Computed values

Ge (germanium) [P-3m1, no. 164], under -2% of biaxial strain in the (0001) plane by hybrid DFT (HSE06) => calculated widest gap near the Fermi level 0.565 eV, calculated gap between filled and empty levels 0.565 eV
(0001)-oriented beta-germanium nitride surface [P6_3/m, no. 176], 7.8 Å film by DFT (PBE) => electron affinity 5.33 eV
HfSe2 (hafnium diselenide) [P-3m1, no. 164], In substitutional on Hf (In_Hf), under -1.5% of biaxial strain in the (0001) plane, 1 in 9 by PBE+D3(BJ) => calculated widest gap near the Fermi level 0.252 eV, calculated gap between filled and empty levels 0.000 eV [expt.: undoped HfSe2 (P-3m1): band gap = 1.1 eV]
CrGeTe2 [Pnnm], (001) surface, 6.1 Å film by DFT (PBE) => surface energy 0.46 J/m²
BaMg2Tl [Fm-3m, no. 225] by DFT (PBEsol) (remark: without LO-TO splitting) => top optical phonon 187 cm⁻¹
Hf3WAl2C2 [P3m1], P substituting for C (next to 3 Hf and 3 W), 1 in 8 by DFT (PBE) (remark: doubtful: it includes the strain energy of another functional's geometry) => substitution energy 0.95 eV
SbSI (antimony sulfoiodide) [Pnma, no. 62], As substitutional on S (As_S), 1 in 8 by MACE-MPA-0+D3(BJ) (machine-learned potential) => substitution energy 1.42 eV
HfTiS2Se2 [P2/m, no. 10], neutral antisite Ti on the Hf sublattice (Ti_Hf), 24-atom cell, from the pure elements by PET-OMat-S (machine-learned potential) (remark: doubtful: it includes the strain energy of another functional's geometry) => defect formation energy 0.65 eV
TaMoS4 [P-6m2, no. 187], neutral S vacancy defect (v_S) (next to 3 Mo), 24-atom cell, from the pure elements by MACE-MPA-0 (machine-learned potential) (remark: doubtful: it includes the strain energy of another functional's geometry) => defect formation energy 2.51 eV
MgSc [P4/mmm] by DFT (LDA) => density 2.648 g/cm³, mean distance to the nearest neighbour 3.044 Å, mean distance from Sc to its 12 nearest neighbours 3.200 Å, mean distance from Mg to its 12 nearest neighbours 3.200 Å
InGaO3 [R3c, no. 161] by DFT (PBEsol) => elastic constant C44 66.13 GPa, Poisson's ratio (Hill average) 0.312, longitudinal speed of sound in a polycrystal 6.288 km/s, transverse speed of sound in a polycrystal 3.285 km/s, elastic Debye temperature 491.6 K
Cu2ClBr [P2_13, no. 198], neutral antisite Br on the Cl sublattice (Br_Cl), 32-atom cell by B3LYP => calculated widest gap near the Fermi level 2.370 eV, calculated gap between filled and empty levels 2.370 eV
wurtzite aluminum arsenide, Se substitutional on As (Se_As), 1 in 18 by HSEsol => calculated widest gap near the Fermi level 1.881 eV, calculated gap between filled and empty levels 0.000 eV, largest spin moment on one atom 0.041 μB [expt.: undoped AlAs (cubic, F-43m): band gap = 2.16 eV (indirect)]
orthorhombic NiGe [Pnma], (010) surface, 5.2 Å film by DFT (PBEsol) => density of states within about 0.4 eV of the Fermi level 0.551 states/eV per atom
Hf3ZrO8 [I-42m, no. 121], neutral Hf vacancy defect (v_Hf) (site 1 of 2), 24-atom cell, from the pure elements by SevenNet-0 (machine-learned potential) => defect formation energy 14.41 eV
Mn3S2Se [Immm], (010) surface, 7.3 Å film by DFT (LDA) => density of states within about 0.2 eV of the Fermi level 0.892 states/eV per atom, spin polarisation near the Fermi level -26.74 %, largest spin moment on one atom 3.469 μB
Hg4Zn4S7Se [P3m1, no. 156], Bi substitutional on S (Bi_S) (site 4 of 7), 14.3% Bi by DFT (PBE) => calculated gap between filled and empty levels 0.000 eV
211 MAX phase vanadium aluminum carbide by r²SCAN+D3(BJ)-ATM => density of states within about 0.4 eV of the Fermi level 0.524 states/eV per atom
TiW [Cmmm, no. 65], Sc substitutional on Ti (Sc_Ti), 1 in 16 by MACE-MPA-0 (machine-learned potential) => substitution energy 0.94 eV
cubic diamond (carbon) by HSE06@PBE => calculated smallest direct gap 6.903 eV [expt.: smallest direct gap = 7.3 eV (ultraviolet reflectance with Kramers-Kronig analysis)]
TaPO [P2_1/c, no. 14] by DFT (PBE) => shortest distance between two atoms 2.002 Å
(1 0 0)-oriented Co2AgCu4 surface [C2/m, no. 12], 10.5 Å film by vdW-DF-C09 => net moment 0.49 μB per atom
Mo2S2SeTe [P3m1, no. 156] by B3LYP => calculated widest gap near the Fermi level 1.292 eV, calculated gap between filled and empty levels 1.292 eV
CaSeO4 [I41/a], Cd substituting for Ca, 1 in 4 by DFT (PBEsol) => lattice constant a 5.029 Å, lattice constant c 11.61 Å, mean distance from the doped site to its 8 nearest neighbours 2.438 Å, change in volume per atom -0.790 %
(1 0 0)-oriented SnMgO2 surface [P4/nmm, no. 129], 7.8 Å film by DFT (PBE) (remark: doubtful: the gap is so narrow that the bands may be crossed or inverted) => calculated smallest direct gap 0.021 eV
Be3CS [P3m1, no. 156], neutral interstitial O (O_i), under -1.2% of biaxial strain in the (0001) plane (on the ordered crystal's own axes), 35-atom cell by PBE+D3(BJ) => largest shift of a host atom 0.627 Å
(0001)-oriented hexagonal gadolinium oxide surface [P-3m1, no. 164], 17.5 Å film by DFT (PBE) => largest spin moment on one atom 6.884 μB
TaWN2 [Pmm2, no. 25], Ru substitutional on Ta (Ru_Ta) (site 2 of 2), 1 in 6 by DFT (r2SCAN) => density of states within about 0.4 eV of the Fermi level 0.335 states/eV per atom
Y2TaNbO8 [P2, no. 3], N substitutional on O (N_O) (site 3 of 4), 6.25% N by HSE06@PBE => calculated widest gap near the Fermi level 2.697 eV, calculated gap between filled and empty levels 2.017 eV, net spin moment of the cell 1 μB, largest spin moment on one atom 0.251 μB
PaBr4 (protactinium tetrabromide) [I4_1/amd, no. 141], (1 0 1) surface plane, 11.8 Å film by DFT (PBEsol) => mean distance to the nearest neighbour 2.780 Å, shortest distance between two atoms 2.654 Å
Cd2InVAs4 [I-4, no. 82], Au substitutional on Cd (Au_Cd) (site 2 of 2), 1 in 8 by DFT (PBE) => lattice constant a 6.056 Å, lattice constant c 11.77 Å, mean distance from the doped site to its 4 nearest neighbours 2.580 Å, change in volume per atom -0.943 %
(1 1 0)-oriented LiRuGa2 surface [Fm-3m, no. 225], 4.3 Å film by DFT (r2SCAN) => density of states within about 0.2 eV of the Fermi level 0.558 states/eV per atom